[r²SCAN] HfO2 [Pmn21], +3.38% shear strain between [100] and [010]: calculated smallest direct gap = 4.612 eV [lab value: unstrained HfO2 (monoclinic, P21/c): smallest direct gap = 5.61 eV (powder, 300 K, diffuse reflectance)]
[MGGAC] InGa2Al2As5 [Imm2]: hole effective mass mh* harmonically averaged over directions = 0.298 m_0
[HSE] CaCu2Pt [R3m, no. 160]: E_f = -0.4 eV/atom
[HSE] Pt2RhTa [P4/mmm, no. 123]: calculated band gap Eg = 0.0 eV
[r²SCAN+D3(BJ)] S2Sn [Ibam, no. 72]: density ρ = 3.470 g/cm3, ⟨dNN⟩ = 2.417 Å, lattice constant a = 6.281 Å, b-axis lattice constant = 8.645 Å, lattice constant c = 6.446 Å, average distance from the Sn site to its 4 nearest neighbors = 2.417 Å [lab value: S2Sn (hexagonal, P-3m1): density = 4.5 g/cm³]
[r²SCAN+SOC] PdSb3Ti2 [P-4m2, no. 115], keeping the Hf2PdSb3 lattice: calculated band gap Eg = 0.0 eV
[HSE] AlRh2Si2 [C2/m, no. 12]: calculated band gap Eg = 0.0 eV
[PET-MAD-S 1.6 (machine-learned potential)] AsF4K [C2, no. 5] (remark: without LO-TO splitting): highest phonon wavenumber at q = 0 (without LO–TO splitting) = 608 1/cm
[OFR2] ScTi5 [P-62m]: V/N = 18 Å^3/atom
[HSE] BeMnO4Zn2 [I-42m, no. 121], -2.4% strain applied along the [110] axis: largest local magnetic moment (spin contribution) = 4.239 Bohr magnetons, strain energy per atom = 2.952 meV per atom, stress along the uniaxial loading direction (positive for tension) = -3.684 GPa
[PBE0-1/3] F6NiZr [Fm-3m, no. 225], +0.75% (001) biaxial strain: largest local magnetic moment (spin contribution) = 1.841 Bohr magnetons, strain energy per atom = 1.281 meV per atom, average of the two in-plane principal stresses (tension taken as positive) = 1.671 GPa
[r²SCAN] C2Ta3 [R-3m, no. 166]: ρ(300 K) = 14 micro-ohm cm